AuCuSn2 (space group #58) by DFT-PBE → a-axis length 5.330 Å, b 7.408 Å, c 4.390 Å, density 9.541 g/cc, mean distance to the closest neighbouring atom 2.721 Å, minimum interatomic distance 2.665 Å
ScAl3O6 (space group #146), oxygen-site fluorine (F_O) (site 1 of 2), substitution level 1/24 by DFT-PBEsol → a-axis length 4.934 Å, c 13.23 Å, average distance from the impurity site to the 4 nearest atoms 2.138 Å, ΔV/V (per-atom volumes) 1.020 %
SiGe11 (space group P3m1), Tl substituting for Si, 1 in 4 by DFT-PBE → a-axis length 4.063 Å, c 20.09 Å, average distance from the impurity site to the 4 nearest atoms 2.646 Å, ΔV/V (per-atom volumes) 1.492 %
MgZnO2 (space group #12) by DFT-r2SCAN → a-axis length 9.943 Å, b 2.999 Å, c 5.183 Å, density 5.312 g/cc, mean distance to the closest neighbouring atom 2.108 Å, interaxial angle β in the conventional cell 100.0 degrees
NaZrAl4 (space group #6), aluminum-site mercury (Hg_Al) (site 1 of 4), substitution level 1/16 by DFT-PBEsol → a-axis length 5.120 Å, b 2.984 Å, c 7.746 Å, average distance from the impurity site to the 12 nearest atoms 3.051 Å, ΔV/V (per-atom volumes) 0.980 %
Ge2Si (space group #12), +0.5% biaxial strain in the (001) plane ({311} of the parent cubic lattice) by DFT-PBEsol → a-axis length 13.15 Å, b 3.986 Å, c 5.577 Å
CaCo2P2 (space group #139) by DFT-PBE → a-axis length 3.853 Å, c 9.574 Å [experiment: a = 3.858, c = 9.593 Å]
niobium (space group #229), manganese on a lattice site (Mn_Nb), 12.5% Mn doping by DFT (LDA) → a-axis length 3.188 Å, average distance from the impurity site to the 8 nearest atoms 2.761 Å, ΔV/V (per-atom volumes) -5.277 %
selenium (space group #152), chlorine on a lattice site (Cl_Se), (0001)-oriented, in-plane biaxial strain of -2.25%, 1 of 27 sites doped by DFT-PBEsol → a-axis length 3.974 Å, c 5.203 Å, average distance from the impurity site to the 2 nearest atoms 2.591 Å, ΔV/V (per-atom volumes) 0.621 %
W3ReS8 (space group #25), sulfur-site chlorine (Cl_S) (site 4 of 4), 12.5% Cl doping by PBE+D3(BJ) → a-axis length 3.119 Å, b 12.54 Å, c 5.444 Å, average distance from the impurity site to the 3 nearest atoms 2.691 Å, ΔV/V (per-atom volumes) 2.406 %
BaTaO3 (space group #221) by DFT-r2SCAN → a-axis length 4.096 Å
sodium orthovanadate (space group #121), vanadium-site tin (Sn_V), substitution level 1/4 by DFT-r2SCAN → a-axis length 4.992 Å, c 9.737 Å, average distance from the impurity site to the 4 nearest atoms 1.954 Å, ΔV/V (per-atom volumes) 3.042 %
TiCrN2 (space group #123) by DFT-r2SCAN → a-axis length 2.977 Å, c 4.184 Å
Ir2PtNiSi4 (space group #6) by DFT-PBEsol → a-axis length 5.317 Å, b 3.492 Å, c 5.985 Å
ilmenite CdTiO3 (space group R-3) by DFT-PBEsol → a-axis length 5.231 Å, c 14.80 Å, density 5.915 g/cc, mean distance to the closest neighbouring atom 1.945 Å, minimum interatomic distance 1.879 Å [experiment: a = 5.248, c = 14.906 Å (ilmenite, low-temperature form), density = 5.8 g/cm³ (ilmenite)]
Fe2CoNi (space group #25), nickel-site platinum (Pt_Ni) (next to 3 Co, 8 Fe and 1 Ni), substitution level 1/6 by DFT-PBEsol → a-axis length 3.476 Å, b 5.027 Å, c 7.574 Å, average distance from the impurity site to the 12 nearest atoms 2.549 Å, ΔV/V (per-atom volumes) 2.326 %
NaGaSi2O6 clinopyroxene, gallium-site germanium (Ge_Ga), substitution level 1/4 by DFT-PBEsol → a-axis length 9.673 Å, b 8.773 Å, c 5.319 Å, average distance from the impurity site to the 6 nearest atoms 2.083 Å, ΔV/V (per-atom volumes) 1.656 %
CuAu-ordered GaAlN2, nitrogen-site sulfur (S_N), substitution level 1/16 by DFT-PBE → a-axis length 3.213 Å, c 4.530 Å, average distance from the impurity site to the 4 nearest atoms 2.304 Å, ΔV/V (per-atom volumes) 4.432 %
AgCu2Al3 (space group #10) by DFT-PBEsol → a-axis length 4.473 Å, b 2.822 Å, c 6.757 Å
KHg2, film, in (110) orientation,, thickness ≈ 11 Å by DFT-PBEsol → a-axis length 8.827 Å, b 9.534 Å, mean distance to the closest neighbouring atom 3.158 Å, geometric thickness (center to center of the outermost atoms) 9.941 Å
FeB-type titanium monosilicide, titanium-site tantalum (Ta_Ti), 25% Ta doping by DFT-PBE → a-axis length 6.511 Å, b 3.672 Å, c 5.017 Å, average distance from the impurity site to the 7 nearest atoms 2.652 Å, ΔV/V (per-atom volumes) 0.570 %
HfSnTe2Se2 (space group #5) by DFT-r2SCAN → a-axis length 8.939 Å, b 11.14 Å, c 6.369 Å, density 5.341 g/cc, mean distance to the closest neighbouring atom 2.600 Å, mean bond length at the Te site for 2-fold coordination 2.750 Å
ZrWC (space group P3m1) by DFT-PBE → a-axis length 3.142 Å, c 5.075 Å
GeSi3 (space group #8) by DFT-PBEsol → a-axis length 20.18 Å, b 3.891 Å, c 6.728 Å, interaxial angle β in the conventional cell 109.4 degrees